[LDA (VWN)] SrCu₂Se₂ (P3̄m1, trigonal): calculated widest DOS gap near the Fermi level EF = 0.310 eV, calculated energy gap between occupied and unoccupied states = 0.310 eV
[HSE06] WMo₃Se₆Te₂ (P6̄m2, hexagonal), neutral point defect Xeᵢ, 36 atoms/cell: calculated widest DOS gap near the Fermi level EF = 0.509 eV, calculated energy gap between occupied and unoccupied states = 0.509 eV
[PBEsol] TlOCl, sheet: calculated widest DOS gap near the Fermi level EF = 1.152 eV, calculated energy gap between occupied and unoccupied states = 1.152 eV
[LDA] Mg₂Cd₄SeTe₅ (Pmm2, orthorhombic), neutral point defect Vac_Te (site 2 of 5), 24 atoms/cell: calculated widest DOS gap near the Fermi level EF = 1.002 eV, calculated energy gap between occupied and unoccupied states = 1.002 eV
[HSE06] La₃SiN₃O₂ (Fmm2, orthorhombic): calculated widest DOS gap near the Fermi level EF = 2.491 eV, calculated energy gap between occupied and unoccupied states = 2.491 eV
[r2SCAN] ordered In₀.₂₅Ga₀.₇₅S (R3m, rhombohedral): calculated widest DOS gap near the Fermi level EF = 1.682 eV, calculated energy gap between occupied and unoccupied states = 1.682 eV
[HSE06] SrNi₂F₆ (P3̄1m, trigonal), point defect Cu_Ni, substituted fraction x = 1/6 (remark: doubtful): calculated widest DOS gap near the Fermi level EF = 4.459 eV
[HSE06] LaAuOS (Cmme), neutral Au vacancy, 32-atom cell: calculated widest DOS gap near the Fermi level EF = 1.798 eV, calculated energy gap between occupied and unoccupied states = 0.000 eV
[r2SCAN+D3(BJ)-ATM] SrYBS₄ (P2₁/m, monoclinic), neutral point defect Vac_S (site 2 of 3), 28 atoms/cell: calculated widest DOS gap near the Fermi level EF = 0.979 eV, calculated energy gap between occupied and unoccupied states = 0.958 eV
[HSE06] WO₃ (Pm3̄m, cubic): calculated widest DOS gap near the Fermi level EF = 1.575 eV, calculated energy gap between occupied and unoccupied states = 1.575 eV; vs expt.: WO3 (P21/c): band gap 2.7 eV (n-type)
[DD-RSH-CAM] Mn₂Cl₂BrI (Cm, monoclinic), neutral point defect Vac_Cl (site 1 of 2), 24 atoms/cell (remark: doubtful: the cell, or its vacuum, may be too small for this result): calculated widest DOS gap near the Fermi level EF = 2.518 eV, calculated energy gap between occupied and unoccupied states = 1.306 eV
[r2SCAN] Ti₃Pt₂NiSi₃ (P3m1, trigonal), point defect Ag_Pt (site 1 of 2), substituted fraction x = 1/8: calculated widest DOS gap near the Fermi level EF = 0.924 eV, calculated energy gap between occupied and unoccupied states = 0.000 eV
[B1WC] In₂Al₂PAs₃ (P3m1, trigonal), neutral point defect As_In (site 2 of 2), 32 atoms/cell: calculated widest DOS gap near the Fermi level EF = 0.883 eV, calculated energy gap between occupied and unoccupied states = 0.883 eV
[HSE06] RbCdCO₃F (P6̄c2, hexagonal), point defect Cs_Rb, substituted fraction x = 1/6: calculated widest DOS gap near the Fermi level EF = 4.987 eV, calculated energy gap between occupied and unoccupied states = 4.987 eV; vs expt.: undoped RbCdCO3F (P-6c2): band gap 5.35 eV (optical absorption edge)
[HSE06] Hg₃Zn₃S₂Se₄ (P3m1, trigonal): calculated widest DOS gap near the Fermi level EF = 0.649 eV, calculated energy gap between occupied and unoccupied states = 0.649 eV
[HSE06] CrN₂ (P6₃/mmc, hexagonal): calculated widest DOS gap near the Fermi level EF = 0.842 eV, calculated energy gap between occupied and unoccupied states = 0.842 eV
[HSE06+D3(BJ)] In4Se3S (Imm2): calculated widest DOS gap near the Fermi level EF = 1.241 eV, calculated energy gap between occupied and unoccupied states = 1.241 eV
[HSE06] AgCuCdGeSe₄ (I4̄, tetragonal), point defect Zn_Ag, substituted fraction x = 1/4 (remark: doubtful): calculated widest DOS gap near the Fermi level EF = 0.638 eV
[HSE06] Ca2LaFeO6 (R-3), neutral O vacancy, 40-atom cell (remark: not the ground state; doubtful): calculated widest DOS gap near the Fermi level EF = 1.224 eV
[r2SCAN] ordered CdS₀.₇₅Se₀.₂₅ (P4̄m2, tetragonal), neutral point defect Vac_S (site 2 of 2), 32 atoms/cell: calculated widest DOS gap near the Fermi level EF = 1.716 eV, calculated energy gap between occupied and unoccupied states = 1.716 eV
[GW (G₀W₀@PBEsol)] Ag₂W₂O₇ (P1̄, triclinic), point defect Mo_W (5-fold site), substituted fraction x = 1/8: calculated widest DOS gap near the Fermi level EF = 2.554 eV, calculated energy gap between occupied and unoccupied states = 2.554 eV
[HSE06] Hf₃GeO₈ (P2/m, monoclinic), point defect Y_Hf (site 1 of 2), substituted fraction x = 1/6: calculated widest DOS gap near the Fermi level EF = 2.346 eV, calculated energy gap between occupied and unoccupied states = 2.020 eV, total spin moment ms of the cell = 1 Bohr magnetons, maximum site-projected spin moment = 0.850 Bohr magnetons
[LDA] α-RbN₃: calculated widest DOS gap near the Fermi level EF = 4.098 eV, calculated energy gap between occupied and unoccupied states = 4.098 eV
[EV93] ordered W₀.₂₅Mo₀.₇₅S₂ (P6̄m2, hexagonal): calculated widest DOS gap near the Fermi level EF = 1.008 eV, calculated energy gap between occupied and unoccupied states = 1.008 eV